Calculated properties

Compound; Symmetry; System; Functional; Remark; Result; measured
CoB (cobalt monoboride); No. 141; -1% isotropic strain within the (001) plane; PBEsol+DMFT; -; "largest lasting moment of a d shell in the paramagnet 0.165 μB; largest instantaneous moment of a d shell 1.411 μB; mass enhancement of the quasiparticles 1.369"; -
Sr2Pd4ZnGe3; P-4m2; -; SevenNet-0 (machine-learned potential); without LO-TO splitting; highest zone-center phonon frequency 178 cm-1; -
FeAg3; Pm-3m; -; WC; not the ground state; "density of states within about 0.2 eV of the Fermi level 1.559 states/eV per atom; mean Fermi velocity 2.114 10⁵ m/s; spin polarisation near the Fermi level -78.52 %; largest spin moment on one atom 3.029 μB; shear modulus (Hill average) 13.60 GPa; Young's modulus (Hill average) 39.32 GPa"; -
C6H6N4O2; No. 2; -; HSE06+D3; -; calculated smallest direct gap 4.043 eV; -
IrCu5; No. 155; -; r2SCAN+rVV10; -; formation energy 0.08 eV/atom; -
Sc3ZrNi2; P4/mmm; -; GGA-PBEsol; -; bulk modulus 96 GPa; -
marcasite FeS2; Pnnm; +2.4% uniaxial strain along [010]; r²SCAN; -; "hole mass (harmonic mean over directions) 0.879 m_e; energy relative to the unstrained cell 9.077 meV/atom; uniaxial stress, positive in tension 8.914 GPa"; -
Pb4CdS2Te3; Cm; at 1 GPa; r²SCAN; -; hole mass (harmonic mean over directions) 0.235 m_e; -
Hg3ZnSe4; No. 38; +0.5% isotropic strain within the (100) plane; r²SCAN; -; "energy relative to the unstrained cell 0.324 meV/atom; mean in-plane stress, positive in tension 0.404 GPa"; -
Mo2S3 (molybdenum sesquisulfide); No. 11; under uniaxial strain of +1.5% in the [010] direction; GGA-PBEsol; -; calculated band gap 0.00 eV; -
AuAlSiSe4; No. 82; -; HSE; -; "calculated smallest direct gap 2.558 eV; hole mass (harmonic mean over directions) 0.934 m_e"; -
MoSe3 (molybdenum triselenide); No. 63; -; r2SCAN+rVV10; -; formation energy -0.08 eV/atom; -
BaZn; No. 62; -; WC; doubtful: it includes the strain energy of another functional's geometry; formation energy -0.07 eV/atom; -
YLuN2; No. 164; -1.2% isotropic strain within the (0001) plane; PET-MAD-S 1.6 (machine-learned potential); -; "energy relative to the unstrained cell 4.716 meV/atom; mean in-plane stress, positive in tension -4.604 GPa"; -
SbBPAs; No. 160; -; HSEsol; -; calculated band gap 0.00 eV; -
Hg2Cd3Se5; No. 160; -; HSE; -; calculated band gap 0.58 eV; -
MnIrO4; No. 10; -1% isotropic strain within the (100) plane; LDA; -; "density of states within about 0.2 eV of the Fermi level 0.500 states/eV per atom; spin polarisation near the Fermi level 33.49 %; largest spin moment on one atom 2.638 μB"; -
A15 trichromium silicide; -; -; r²SCAN; -; "lattice constant a 4.472 Å; density 6.833 g/cm³; mean distance to the nearest neighbour 2.302 Å; shortest distance from Cr to its first shell of neighbours 2.236 Å; longest distance from Cr to its first shell of neighbours 2.739 Å"; a = 4.55 Å (Cr3Si type (A15)), density 6.54 g/cm³
FeMn3Ni3; No. 160; -; r²SCAN; -; density of states within about 0.2 eV of the Fermi level 1.462 states/eV per atom; -
Sc2Se2Te; No. 71; -0.5% isotropic strain within the (001) plane; LDA; -; "energy relative to the unstrained cell 0.571 meV/atom; mean in-plane stress, positive in tension -0.680 GPa"; -
post-perovskite magnesium metagermanate; No. 63; +1% isotropic strain within the (001) plane; GGA-PBEsol; -; volume 9.4 Å³/atom; unstrained MgGeO3 (C2/c): volume 10.88 Å³/atom (293 K, diffraction)
MgPbSnTe3; P3m1; -; r²SCAN; -; "elastic constant C13 32.86 GPa; elastic constant C33 70.31 GPa; elastic constant C44 30.85 GPa; Poisson's ratio (Hill average) 0.273; longitudinal speed of sound in a polycrystal 3.456 km/s; transverse speed of sound in a polycrystal 1.932 km/s"; -
Pb2Zn3S4Se; No. 160; -; GGA-PBEsol; -; volume 24.6 Å³/atom; -
Mo2NiCo; No. 123; keeping the Mo2RhCo lattice; r²SCAN; -; "mean distance to the nearest neighbour 2.674 Å; mean distance from the Ni site to its 12 nearest neighbours 2.683 Å"; -